[TM] Hf6Zr2CN7 [Pmmm], neutral Hf vacancy (site 1 of 4), 32-atom cell, from the pure elements (remark: doubtful: it includes the strain energy of another functional's geometry): formation energy = 3.00 eV
[DFT-HSE06] GdNbO4 [C2/c], P substituting for O (3-fold site), 1 in 16 (remark: doubtful): calculated widest gap near the Fermi level = 1.407 eV; vs observed: undoped GdNbO4 (monoclinic fergusonite, C2/c): band gap = 4.93 eV (powder, UV-vis diffuse reflectance)
[r2SCAN+D3(BJ)-ATM] Sr2ScNbO6 [P21/c], S substituting for O (site 2 of 3), 1 in 24 (remark: doubtful: the cell may not be fully relaxed): calculated widest gap near the Fermi level = 2.983 eV, calculated gap between filled and empty levels = 2.983 eV
[DFT-PBEsol] Sc2Ni3Ge [P63/mmc]: volume = 13.8 Å³/atom
[LC-ωPBE] wurtzite-stannite HgCu2SiS4: calculated widest gap near the Fermi level = 6.739 eV, calculated gap between filled and empty levels = 6.739 eV
[DFT-r2SCAN] monoclinic Ni3Pd3Co2 [Cm], Cu atom occupying a Pd lattice site (next to 4 Co, 5 Ni and 3 Pd), 1 in 9: density of states within about 0.4 eV of the Fermi level = 0.997 states/eV per atom, spin polarisation near the Fermi level = -70.63 %, net spin moment of the cell = 20.96 μB, largest spin moment on one atom = 2.126 μB
[MS-B86bl] GaTa2C MAX phase [P63/mmc], O atom occupying a C lattice site, 1 in 8 (remark: doubtful: it includes the strain energy of another functional's geometry): substitution energy = 0.11 eV
[r2SCAN+D3(BJ)] NiO2 [P63mc], sheet, 2 layers: cleavage energy = 0.37 J/m2
[DFT-r2SCAN] YFBr2, neutral vacancy on the F sublattice in a sheet, 36-atom cell: ionization energy = 4.45 eV
[DFT-HSE06] orthorhombic Ir5CrMo2 [Amm2], neutral Cr on the Mo site (next to 2 Cr, 8 Ir and 2 Mo), 32-atom cell: density of states within about 0.4 eV of the Fermi level = 0.491 states/eV per atom
[DFT-HSE06] Hf4Ru3Ir, (100) film, about 11 Å thick ({110} on the underlying cubic axes), with Pt for the outermost Ru: work function = 4.04 eV
[PET-MAD-S 1.6 (machine-learned potential)] tetragonal TiZr2Mg2 [I4/mmm]: bulk modulus = 62 GPa
[DFT-HSE06] Fe4PtNi [Pmmm], (110) surface, 6.2 Å film: calculated band gap = 0.00 eV
[MACE-MPA-0 (machine-learned potential)] PbSnSSe [R-3m]: formation energy = -0.49 eV/atom
[r2SCAN+rVV10] rhombohedral RuBa3NaO6 [R-3c] (remark: not the ground state): largest spin moment on one atom = 1.764 μB
[PET-MAD-S 1.6 (machine-learned potential)] tetragonal Sn3Si11 [I-4m2], neutral vacancy on the Si sublattice (site 6 of 6), 28-atom cell, Sn-rich: formation energy = 3.88 eV